[r2SCAN meta-GGA] VZn6 (C2/m): mean atomic volume = 14.6 Å3/atom
[r²SCAN+rVV10] Tl2TeBr6 (I4/m): mean atomic volume = 32.4 Å3/atom [observed: Tl2TeBr6 (P4/mnc): volume 33.10 Å³/atom (diffraction)]
[r2SCAN meta-GGA] Pt2CuZn (Fm-3m): mean atomic volume = 13.7 Å3/atom
[r2SCAN meta-GGA] CaSc2ThO6 (Pmn2_1): mean atomic volume = 12.8 Å3/atom
[PBE0] LiMgF3 (R3c): mean atomic volume = 10.0 Å3/atom
[DFT (PBE)] Cu3FeS8 (P2/m): mean atomic volume = 16.0 Å3/atom
[HSE06 hybrid DFT] NaLi4Mg(BO3)(CO3)2 (Pm), without spin polarization: mean atomic volume = 9.9 Å3/atom
[DFT (PBE)] Ti2AlB6 (P6/mmm): mean atomic volume = 8.5 Å3/atom
[r2SCAN meta-GGA] K2BaPo2 (C2/m): mean atomic volume = 49.7 Å3/atom
[r2SCAN meta-GGA] Zn3CoO4 (Pmn2_1): mean atomic volume = 11.8 Å3/atom
[HSE06 hybrid DFT] LiMg3GaO5 (C2/m): mean atomic volume = 9.1 Å3/atom
[r2SCAN meta-GGA] Dy4MgBi5 (P3m1): mean atomic volume = 32.2 Å3/atom
[r2SCAN meta-GGA] Mg5Pb (R-3m): mean atomic volume = 24.4 Å3/atom
[HSE06 hybrid DFT] SrBe4CdAs4 (P-3m1): mean atomic volume = 17.9 Å3/atom
[r²SCAN+rVV10] LiFe2VS4 (Fmm2): mean atomic volume = 19.8 Å3/atom
[r²SCAN+rVV10] KNaSe (P-62m): mean atomic volume = 27.5 Å3/atom [observed: KNaSe (Pnma): volume 28.00 Å³/atom (diffraction)]
[r2SCAN meta-GGA] LiMgN (P3m1): mean atomic volume = 10.4 Å3/atom
[r2SCAN meta-GGA] RbFeBrCl2 (Ibam): mean atomic volume = 25.9 Å3/atom
[r²SCAN+U] Sr3Cr2W2O12 (Pn-3m): mean atomic volume = 12.3 Å3/atom
[DFT (PBE)] BaNi2(PO4)2 (R-3): mean atomic volume = 12.4 Å3/atom [observed: volume 11.98 Å³/atom (173 K, diffraction)]
[r2SCAN meta-GGA] Mg2GeO4 (Fd-3m): mean atomic volume = 10.0 Å3/atom [observed: volume 10.01 Å³/atom (diffraction)]
[r²SCAN+rVV10] BaMg2Br6 (P-31m): mean atomic volume = 31.7 Å3/atom
[r²SCAN+rVV10] Tl3O3F (Pm): mean atomic volume = 18.4 Å3/atom
[r²SCAN+rVV10] LiAl(CN2)2 (C2/c): mean atomic volume = 9.7 Å3/atom
[DFT (PBE)] MnPCl8 (P4_2/n): mean atomic volume = 38.5 Å3/atom
[r2SCAN meta-GGA] Ba5Fe11O20(BO3) (P1): mean atomic volume = 14.6 Å3/atom
[r2SCAN meta-GGA] CsCd2 (I4/mmm): mean atomic volume = 39.9 Å3/atom
[DFT (PBE)] CsAsF6 (P4_2/mmc): mean atomic volume = 38.7 Å3/atom
[r2SCAN meta-GGA] Sr2Ni3Se2 (R-3m): mean atomic volume = 21.1 Å3/atom
[HSEsol] ICl (P21/c): mean atomic volume = 36.7 Å3/atom [observed: volume 35.72 Å³/atom (diffraction)]
[r2SCAN meta-GGA] LaCrOSe2 (Pnma): mean atomic volume = 19.5 Å3/atom
[r2SCAN meta-GGA] V4Co2Ni3Si3 (C2): mean atomic volume = 11.6 Å3/atom